DFT results

We ran MACE-MPA-0 (machine-learned potential) on SrIn2P2 (space group P63/mmc) (+3% uniaxial strain along [0001], other dimensions held) and found that its strain energy per atom is 6.972 meV per atom and its stress along the uniaxial loading direction (positive for tension) is 2.732 GPa. When ordered W<sub>0.25</sub>Mo<sub>0.75</sub>S<sub>2</sub> (space group #25) (+1.8% shear deformation between [100] and [010]) is calculated with PBE+D3(BJ), the mean nearest-neighbour distance is 2.400 angstrom, the minimum distance from W to its nearest neighbors is 2.399 angstrom and the maximum distance from W to its first-shell neighbors is 2.406 angstrom. When alpha-Ge<sub>3</sub>N<sub>4</sub> (ε<sub>biax</sub> = -1% in the (10-10) plane) is calculated with r²SCAN, the average electron effective mass is 0.26 m0. When Li4SnO4 (space group I4/m) is calculated with GGA-PBE, the computed VBM–CBM gap is 1.4 eV. We ran rSCAN on NbWO5 (space group I4mm) (remark: doubtful: it includes the strain energy of another functional's geometry) and found that its ΔH<sub>f</sub> is -2.4 eV/atom. When MgZnO2 (space group P3m1) is calculated with DFT-LDA, the volume is 12 Å^3/atom. When CoCu (space group Cmmm) is calculated with vdW-DF-cx, the N(E) within ~0.2 eV of E<sub>F</sub> is 1.026 states/eV per atom, the average Fermi velocity is 3.131 10⁵ m/s, the near-E<sub>F</sub> spin polarization is -67.16 % and the maximum local spin moment is 1.589 μ_B. We ran GFN1-xTB (tight binding) on ordered AlP<sub>0.5</sub>As<sub>0.5</sub> (space group #160) and found that its volume is 21 Å^3/atom. When Ag1 As2 Cu1 S2 (space group #31) (ε<sub>biax</sub> = -3% in the (010) plane) is calculated with PBE+D3(BJ), the N(E) within ~0.4 eV of E<sub>F</sub> is 0.076 states/eV per atom. When O5 Ta2 (space group #65) (ε_[001] = -0.8%, uniaxial) is calculated with HSE06@PBE, the computed E<sub>g</sub>^dir is 4.596 eV. Experiment gives unstrained O5 Ta2 (Amm2) a band gap of 4.0 eV (powder, diffuse reflectance). When L12 Ni<sub>3</sub>Pt (space group #221) is calculated with WC (remark: doubtful: it includes the strain energy of another functional's geometry), the ΔH<sub>f</sub> is 0.0 eV/atom. We ran PET-OMat-S (machine-learned potential) on a sheet of I3 Sb1 (biaxially strained in plane by +1.6%) and found that its strain energy per atom is 1.544 meV per atom and its average in-plane stress σ<sub>2D</sub> (+ tensile, − compressive) is 0.235 N/m.